Calculated properties

According to r2SCAN+rVV10, orthorhombic Sr2MgBiSb [Cmc21] (remark: without LO-TO splitting) has a highest zone-center phonon of 251 cm⁻¹.
According to r2SCAN+U, tetragonal ZnNi2F6 [P42/mnm] (remark: without LO-TO splitting) has a highest zone-center phonon of 530 cm⁻¹.
According to r2SCAN+U, orthorhombic RbAlVF6 [Imma] (remark: has imaginary modes; without LO-TO splitting) has a highest zone-center phonon of 656 cm⁻¹.
At the r2SCAN meta-GGA level, rhombohedral LiNO3 (lithium nitrate) [R-3c] (remark: without LO-TO splitting) shows a highest zone-center phonon of 1405 cm⁻¹. In experiments on it, the highest zone-centre phonon is 1385 cm⁻¹ (single crystal, polarized Raman spectroscopy).
At the r2SCAN meta-GGA level, Ba3CaTiWO9 [P63mc] (remark: has imaginary modes; without LO-TO splitting) shows a highest zone-center phonon of 854 cm⁻¹.
According to r2SCAN meta-GGA, trigonal NaLiNb2O4 [P-3m1] (remark: without LO-TO splitting) has a highest zone-center phonon of 707 cm⁻¹.
According to r2SCAN meta-GGA, monoclinic Sc2Zr2O7 [C2/m] (remark: without LO-TO splitting) has a highest zone-center phonon of 895 cm⁻¹.
At the r2SCAN meta-GGA level, CuAl2-type iron distannide (remark: without LO-TO splitting) shows a highest zone-center phonon of 198 cm⁻¹.
According to r2SCAN meta-GGA, celestine (strontium sulfate) (remark: has imaginary modes; without LO-TO splitting) has a highest zone-center phonon of 1244 cm⁻¹. In experiments on it, the highest zone-centre phonon is 1190 cm⁻¹ (295 K, Raman spectroscopy).
According to r2SCAN meta-GGA, glauberite sodium calcium sulfate (remark: without LO-TO splitting) has a highest zone-center phonon of 1165 cm⁻¹.
At the r2SCAN meta-GGA level, ReO3-type scandium fluoride (remark: without LO-TO splitting) shows a highest zone-center phonon of 467 cm⁻¹. Experimentally, ScF3 (Pm-3m) has a highest zone-centre phonon of 520 cm⁻¹ (powder, infrared absorption band).
According to r2SCAN+rVV10, monoclinic Sb2OSe2 [C2/m] (remark: without LO-TO splitting) has a highest zone-center phonon of 594 cm⁻¹.
At the r2SCAN+rVV10 level, Ge2SbSe3 [P21/m] (remark: without LO-TO splitting) shows a highest zone-center phonon of 260 cm⁻¹.
According to r2SCAN+rVV10, Sn2Sb2Te4S [P-3m1] (remark: has imaginary modes; without LO-TO splitting) has a highest zone-center phonon of 195 cm⁻¹.
According to r2SCAN+rVV10, orthorhombic TaF5 (tantalum pentafluoride) [Pnma] (remark: without LO-TO splitting) has a highest zone-center phonon of 760 cm⁻¹.
According to r2SCAN meta-GGA, orthorhombic Ca2ZnAsP [Cmc21] (remark: without LO-TO splitting) has a highest zone-center phonon of 286 cm⁻¹.